crystal; space group; system; theory; remark; result; lab value
cubic CSi5N8; F-43m; -; WC; -; conduction-band effective mass 0.46 m_e; -
monoclinic niobium diantimonide; C2/m; (010) plane strained biaxially by +1.6%, remaining dimensions unchanged; DFT-PBEsol; -; "elastic strain energy 8.964 meV per atom; mean biaxial stress (tension positive) 4.042 GPa"; -
Cu2AlSe2; I4/mmm; on the lattice of Cu2TlSe2; DFT-PBE; -; density of states within about 0.2 eV of the Fermi energy 0.515 states/eV per atom; -
monoclinic W3Pt2Si4; C2/m; -; TPSS; doubtful: it includes the strain energy of another functional's geometry; heat of formation -0.09 eV atom⁻¹; -
β-yttrium disilicate; -; +2% [001] uniaxial strain; DFT-PBEsol; -; "reciprocal of the direction-averaged inverse hole effective mass 2.777 m_e; elastic strain energy 1.826 meV per atom; uniaxial stress (tension positive) 2.430 GPa"; -
Sn3S2Se4; -; ultrathin sheet; WC; doubtful; CBM depth below vacuum 5.36 eV; -
half-Heusler DyPtBi; -; -; HSEsol; -; total magnetic moment per atom 1.66 Bohr magnetons per atom; -
monoclinic LaScTa2O8; P2; -; DFT-r2SCAN; -; heat of formation -3.49 eV atom⁻¹; -
hexagonal NbSiC2; P63mc; -; PET-OMAD-S (machine-learned potential); without LO-TO splitting; highest phonon wavenumber at q = 0 (without LO–TO splitting) 726 cm^-1; -
rhombohedral titanium orthosilicate; R-3m; using the HfSiO4 cell parameters; DFT-PBE; -; "average nearest-neighbour interatomic distance 1.754 Å; ⟨d⟩ from the Ti site to its 4 NNs 1.861 Å"; -
tetragonal stannous fluoride; P41212; -1.6% [100] uniaxial strain; DFT-HSE06; doubtful: it includes the strain energy of another functional's geometry; elastic strain energy -0.153 meV per atom; -
2H-copper aluminum oxide; P63/mmc; -; GW (G₀W₀@PBE); -; calculated min. direct gap 3.455 eV; -
trigonal ScNbTe2; P-3m1; -; PET-OMAD-S (machine-learned potential); -; min. optical phonon freq. at Γ (imag. as negative) 130.4 cm^-1; -
Ag3Ni3Sn2; Pmm2; -; AM05; -; density of states within about 0.2 eV of the Fermi energy 0.637 states/eV per atom; -
AlB3N4; Pm; +1.8% shear strain between [100] and [010]; GFN1-xTB (tight binding); -; "elastic strain energy 1.431 meV per atom; τ_shear 3.157 GPa"; -
rhombohedral LaAl2GaO6; R3; -; DFT-HSE06; -; calculated min. direct gap 5.801 eV; -
tetragonal BaCaVO4; I4mm; -3% biaxial strain parallel to (100); DFT-PBE; -; calculated bandgap 0.00 eV; -
monoclinic MnCoSi2O6; C2/c; -; DFT-r2SCAN; -; largest local spin magnetic moment μ_spin 4.570 Bohr magnetons; -
hexagonal WMoS2Te2; P-6m2; -0.5% biaxial strain parallel to (10-10); rev-vdW-DF2; -; "elastic strain energy -0.025 meV per atom; mean biaxial stress (tension positive) -0.271 GPa"; -
LaTi2SbO6; Cm; at 16 GPa; DFT-PBEsol; -; "lattice parameter along the a axis 5.602 Å; cell parameter along the b axis 5.256 Å; unit cell dimension c 7.644 Å; calculated density 6.730 g/cm3; average nearest-neighbour interatomic distance 2.006 Å; d_min(Sb–first shell) 2.291 Å"; -
trigonal LiIn2; P-3m1; -; PBEsol+D3(BJ); -; calculated bandgap 0.00 eV; -
tetragonal W3MoO12; I4mm; +1.6% [001] uniaxial strain, lateral dimensions fixed; HSE06@PBE; -; calculated bandgap 1.98 eV; -
cubic Au8S; F-43m; -; r2SCAN+D3(BJ); doubtful: it includes the strain energy of another functional's geometry; heat of formation 0.29 eV atom⁻¹; -
rhombohedral V2CSi; R-3m; -; DFT-PBEsol; -; atomic volume 11.2 Å^3/atom; -
tetragonal germanium dioxide; -; (110) plane strained biaxially by +2.25%, remaining dimensions unchanged; MACE-MPA-0 (machine-learned potential); -; "elastic strain energy 17.40 meV per atom; mean biaxial stress (tension positive) 12.09 GPa"; -
orthorhombic antimony selenide; Pnma; -1.5% [001] uniaxial strain, lateral dimensions fixed; PBE+D3(BJ); -; calculated min. direct gap 0.790 eV; unstrained Sb2Se3 (Pnma): smallest direct gap 1.22 eV
rhombohedral Bi; R-3m; +3% uniaxial strain along [1-100]; DFT-PBEsol; doubtful: the cells may differ in a second way, such as a distortion that only some of them made, so their differences needn't come from the stated change; atomic volume 34.1 Å^3/atom; unstrained Bi (R-3m): volume 35.39 Å³/atom (diffraction)
epsilon-iron monosilicide; P213; -; SevenNet-0 (machine-learned potential); -; atomic volume 11.0 Å^3/atom; -
trigonal Cd3Zn5S8; P3m1; +2% [1-100] uniaxial strain; DFT-PBEsol; -; "elastic strain energy 1.678 meV per atom; uniaxial stress (tension positive) 1.405 GPa"; -
rhombohedral Mg2AsI; R3m; (0001) plane strained biaxially by +3%, remaining dimensions unchanged; DFT (LDA); -; calculated min. direct gap 0.641 eV; -
LuAu2In; Fm-3m; -; DFT-PBE; without LO-TO splitting; highest phonon wavenumber at q = 0 (without LO–TO splitting) 110 cm^-1; -
LaSiGeTaO8; I-4m2; +0.75% biaxial strain in the (100) plane; HSE06@PBE; -; calculated bandgap 4.89 eV; -